| Formula | Symmetry | Case | Method | Remark | Result | measured |
|---|---|---|---|---|---|---|
| RuO2 | Pa-3 | - | PET-OMAD-S (machine-learned potential) | - | bulk modulus 295 GPa | bulk modulus 399 GPa (cubic Pa-3) |
| TiNi5 | Cmmm, No. 65 | -2% uniaxial strain along [001] | MACE-MPA-0 (machine-learned potential) | - | lowest optical phonon at the zone centre (negative if imaginary) 144.9 cm⁻¹ | - |
| TiRhCuSn | F-43m, No. 216 | - | RPA@r2SCAN | - | formation energy -0.52 eV per atom | - |
| YCdSi | P-62m, No. 189 | - | LDA (VWN) | - | density of states within about 0.2 eV of the Fermi level 0.774 states/eV per atom | - |
| LaAuGa2Al4 | P4/mmm | - | optB86b-vdW | - | formation energy -0.50 eV per atom | - |
| Zn7S2Te5 | R3m, No. 160 | - | DFT (PBEsol) | - | hole mass (harmonic mean over directions) 0.213 m_e; shear modulus (Hill average) 25.47 GPa; Young's modulus (Hill average) 66.20 GPa; elastic constant C11 93.33 GPa; elastic constant C12 36.98 GPa | - |
| ordered Ga0.25Al0.75As0.25Sb0.75 | R3m, No. 160 | - | AM05 | - | calculated band gap 0.22 eV | - |
| copper | - | +5.4% shear strain between [001] and [110] | SCAN+rVV10 | - | density of states within about 0.2 eV of the Fermi level 0.281 states/eV per atom; mean Fermi velocity 11.46 10⁵ m/s; Drude plasma energy (mean over directions) 9.400 eV; resistivity times mean free path, ρλ (mean over directions) 6.430 10⁻¹⁶ Ω m²; shear stress 6.060 GPa | unstrained Cu (Fm-3m): plasma energy 8.8 eV (Drude fit to optical data) |
| Pt2Ni2CuRu3 | Fmmm, No. 69 | +1% biaxial strain in the (001) plane | PBEsol+DMFT | - | largest lasting moment of a d shell in the paramagnet 0.409 μB; largest instantaneous moment of a d shell 1.616 μB; mass enhancement of the quasiparticles 1.374 | - |
| ordered Zn2Se0.5S0.5Po | I-4, No. 82 | +3% uniaxial strain along [110], other dimensions held | DFT (PBEsol) | without LO-TO splitting | highest zone-center phonon 270 cm⁻¹ | - |
| InGa6P5As2 | R3m, No. 160 | -2.25% uniaxial strain along [11-20], other dimensions held | HSE06 hybrid DFT | - | mean distance to the nearest neighbour 2.383 Å; shortest distance from As to its first shell of neighbours 2.408 Å; longest distance from As to its first shell of neighbours 2.522 Å | - |
| K2InBr5 | C2 | - | r2SCAN meta-GGA | - | static dielectric constant 4.9 | - |